{"formula": "TiNb2CrN4", "sg": "R3m, #160", "xc": "PBEsol", "volume [Å³/atom]": 10}
{"formula": "HfVCr2N2", "sg": "Amm2", "xc": "MACE-MPA-0 (machine-learned potential)", "volume [Å³/atom]": 11}
{"formula": "RbNa2Au3BiSb", "sg": "R3m, #160", "xc": "LDA", "volume [Å³/atom]": 25}
{"formula": "WPtNi2Ge2", "sg": "P4mm, #99", "xc": "r²SCAN+rVV10", "volume [Å³/atom]": 13}
{"formula": "NiCuAl2", "sg": "P4/mmm, #123", "case": "(001) in-plane biaxial strain of +1%", "xc": "TM", "volume [Å³/atom]": 12}
{"formula": "RhCo3Al4", "sg": "P4/mmm, #123", "xc": "MACE-MPA-0 (machine-learned potential)", "volume [Å³/atom]": 12}
{"formula": "Ba2AuS2Br", "sg": "R-3m, #166", "xc": "r²SCAN", "volume [Å³/atom]": 38}
{"formula": "InSnCu2", "sg": "P-3m1, #164", "case": "P-3m1 ordering, 50% unlike pairs", "xc": "PBEsol", "volume [Å³/atom]": 18}
{"formula": "SrCoPdO6", "sg": "P-31m, #162", "case": "[0001] axis strained uniaxially by +1%", "xc": "PET-OMat-S (machine-learned potential)", "volume [Å³/atom]": 13}
{"formula": "Sr2RuS4", "sg": "I4/mmm, #139", "xc": "SCAN+rVV10", "volume [Å³/atom]": 23}
{"formula": "Ta3Nb2Fe", "sg": "Cmmm, #65", "case": "AFM, alternating (110) planes", "xc": "PBEsol", "volume [Å³/atom]": 16}
{"formula": "Hf4MoWPb2", "sg": "P4/mmm", "case": "+1% biaxial strain in the (100) plane", "xc": "r²SCAN", "volume [Å³/atom]": 21}
{"formula": "Cs2NaVClF5", "sg": "I4mm, #107", "xc": "HSE06", "volume [Å³/atom]": 20}
{"formula": "Sr3SiO", "sg": "Pnma, #62", "case": "(001) in-plane biaxial strain of -1.2%", "xc": "MACE-MPA-0 (machine-learned potential)", "volume [Å³/atom]": 25, "experimental value": "unstrained Sr3SiO (Pnma): volume = 25.54 Å³/atom (diffraction)"}
{"formula": "SrPdCuZn", "sg": "R3m, #160", "xc": "PET-OMat-S (machine-learned potential)", "volume [Å³/atom]": 22}
{"formula": "MgNiC2O6", "sg": "R-3, #148", "xc": "BLYP", "volume [Å³/atom]": 10}
{"formula": "In5GaTe8", "sg": "I-4", "case": "-1.5% uniaxial strain along [001]", "xc": "r²SCAN", "volume [Å³/atom]": 33}
{"formula": "Pb3HgTe4", "sg": "P4/mmm, #123", "case": "4 GPa", "xc": "rMS-RPBEl", "volume [Å³/atom]": 30}
{"formula": "β1-K2UF6", "xc": "SevenNet-0 (machine-learned potential)", "volume [Å³/atom]": 16, "experimental value": "volume = 15.49 Å³/atom (diffraction)"}
{"formula": "CoNiV2Sb4", "sg": "P-3m1, #164", "xc": "PET-OMat-S (machine-learned potential)", "volume [Å³/atom]": 18}
{"formula": "Ba3Cu6SiGe2", "sg": "C2/m, #12", "case": "C2/m ordering, 56% unlike pairs", "xc": "r²SCAN", "volume [Å³/atom]": 22}
{"formula": "ordered PdTe0.5Se1.5", "sg": "Pc, #7", "case": "(010) in-plane biaxial strain of +0.75%", "xc": "rev-vdW-DF2", "volume [Å³/atom]": 21}
{"formula": "ZnP2", "sg": "R3m, #160", "case": "(11-20) in-plane biaxial strain of -0.5%", "xc": "r²SCAN", "volume [Å³/atom]": 16, "experimental value": "unstrained ZnP2 (P43212): volume = 19.82 Å³/atom (diffraction)"}
{"formula": "Y2C3N6", "sg": "C2/m, #12", "case": "[010] axis strained uniaxially by +1%", "xc": "PBEsol", "volume [Å³/atom]": 13}